First-principles data

Compound & Symmetry & Case & measured & Method & Remark & Result \\
\hline
Li7BiO6 & R3 & - & - & PBEsol & - & calculated lowest direct bandgap 2.309 eV \\
manganese(II) bromide & - & two-dimensional structure, +0.5% in-plane biaxial strain & - & PBE & - & mean nearest-neighbour distance 2.709 Å; geometric thickness (center to center of the outermost atoms) 3.001 Å; d$_{min}$(Br–first shell) 2.709 Å; maximum distance from Br to its first-shell neighbors 2.709 Å \\
AgP2BiS6 & - & sheet & - & PBE & without LO-TO splitting & ω$_{max}$(Γ) 544 cm^-1 \\
Pb$_{2}$SnZrO$_{6}$ & Fm-3m & - & - & PBE & - & cell volume per atom 14.3 Å³ per atom \\
Sn2SSe & Amm2 & on the lattice of Pb2SSe & - & revPBE & - & average electron effective mass 0.15 m_0 \\
MoSSe & P-3m1 & - & MoSSe (P3m1): band gap = 1.96 eV (film, 1 layer, 13 K, scanning tunnelling spectroscopy) & HSE06@PBE & - & calculated band gap 1.03 eV \\
CaCd$_{2}$As$_{2}$ & P-3m1 & at the lattice parameters of CaCd$_{2}$Sb$_{2}$ & - & PBEsol & - & calculated band gap 0.00 eV \\
Y3Sc4InN8 & Pm & - & - & PET-OMat-S (machine-learned potential) & - & cell volume per atom 13.0 Å³ per atom \\
Ti5NiSnGe & Amm2 & - & - & BLYP & - & density of electronic states g(E) within roughly 0.2 eV on either side of the Fermi level 1.067 states/eV per atom \\
In$_{6}$P$_{5}$As & C222 & (001) in-plane biaxial strain of -2.4% & - & PET-MAD-S 1.6 (machine-learned potential) & - & E$_{strained}$ − E$_{unstrained}$ 7.710 meV/atom; mean in-plane stress (negative in compression) -2.017 GPa \\
hcp Ru & P63/mmc & - & a = 2.704, c = 4.281 Å (hcp), density = 12.41 g/cm³ (hcp, 298 K, uncertain) & PBE & - & a-axis length 2.722 Å; lattice parameter c 4.290 Å; crystallographic density D$_{x}$ 12.20 g/cm3; mean nearest-neighbour distance 2.659 Å; d$_{min}$(Ru–first shell) 2.659 Å; maximum distance from Ru to its first-shell neighbors 2.722 Å \\
Mn$_{6}$SnGeC$_{2}$ & P4/mmm & - & MnSn0.166667Ge0.166667C0.333333 (alloy, Pm-3m): saturation moment per atom = 0.144 μB (1.8 K, isothermal magnetization M(H)) & SCAN & - & magnetic moment per atom 1.22 μB/atom \\
NbMoO$_{5}$ & I4mm & pressure: 5 GPa & - & optB88-vdW & - & density of electronic states g(E) within roughly 0.2 eV on either side of the Fermi level 0.279 states/eV per atom \\
Mg$_{3}$Cu$_{2}$O$_{4}$Cl$_{2}$ & I4/mmm & pressure: 3 GPa & - & PBEsol & - & cell volume per atom 11.9 Å³ per atom \\
Sr5Ge3H & I4/mcm & - & - & PET-OMAD-S (machine-learned potential) & - & shear modulus (VRH average) 20.73 GPa; Hill-averaged Young's modulus 51.28 GPa; elastic tensor component C$_{11}$ 61.13 GPa; elastic tensor component C$_{12}$ 17.81 GPa; elastic tensor component C$_{13}$ 22.19 GPa; elastic tensor component C$_{33}$ 46.77 GPa \\
ReMo$_3$S$_8$ & P$\bar{6}$m2, No. 187 & under 0.5 GPa pressure & - & PBEsol & - & density of electronic states g(E) within roughly 0.4 eV on either side of the Fermi level 0.252 states/eV per atom \\
GdTlSeTe & R3m & - & - & r2SCAN & - & magnetic moment per atom 1.75 μB/atom \\
Si2CGe & R3m & - & - & r2SCAN & - & calculated band gap 0.00 eV \\
VCrMo2N4 & P-3m1 & -3.6% biaxial strain in the (0001) plane & - & PBE & doubtful & a-axis length 2.704 Å; lattice parameter c 11.09 Å; crystallographic density D$_{x}$ 8.294 g/cm3; mean nearest-neighbour distance 2.057 Å; d$_{min}$(N–first shell) 2.016 Å; maximum distance from N to its first-shell neighbors 2.156 Å \\
CuSn$_{3}$O$_{4}$ & - & two-dimensional structure, +3% in-plane uniaxial strain perpendicular to the shortest lattice vector & - & MACE-MPA-0 (machine-learned potential) & - & E$_{strained}$ − E$_{unstrained}$ 5.836 meV/atom; uniaxial membrane stress (negative in compression) 1.673 N/m \\
Fe$_{5}$NiO$_{8}$ & R-3m & - & - & PBE & not the ground state & magnetic moment per atom 1.63 μB/atom \\
Li2ZrMoO6 & R3 & - & - & PBEsol & doubtful & hole eff. mass (directional harmonic avg.) 2.025 m_0 \\
BiTe3 & R3m & - & - & GFN1-xTB (tight binding) & - & cell volume per atom 27.8 Å³ per atom \\
ZrTiTaN$_{3}$ & P-3m1 & ordered P-3m1 structure with 33% unlike-atom pairs & - & r2SCAN & - & density of electronic states g(E) within roughly 0.4 eV on either side of the Fermi level 0.385 states/eV per atom \\